crystal & symmetry & system & functional & net magnetic moment μ [μB/atom] & experiment \\
\hline
AsMn2PPt10 & I4/mmm & - & BEEF-vdW & 0.65 & - \\
L10 FeNi & P4/mmm & - & GGA-PBEsol & 1.60 & Fe0.5Ni0.5 (alloy, Fm-3m): saturation moment per atom 1.69 μB (experimental value quoted from Swartzendruber et al.) \\
vanadium dioxide & Cmcm & (110) surface, 14.0 Å film & HSEsol & 0.33 & - \\
ScCo4Sb2 & P42/mnm & (100) surface, 7.3 Å film & HSE & 1.06 & - \\
AlGa2Mn3 & P2/m & - & r²SCAN & 1.42 & - \\
Te8TiVZr2 & C2/m & - & MN15-L & 0.13 & - \\
RbLiRuF6 & P312 & (11-20) surface, 10.6 Å film & GGA-PBEsol & 0.33 & - \\
Rh6NiAl5 & Cmmm & (010) surface, 6.3 Å film & GGA-PBEsol & 0.11 & - \\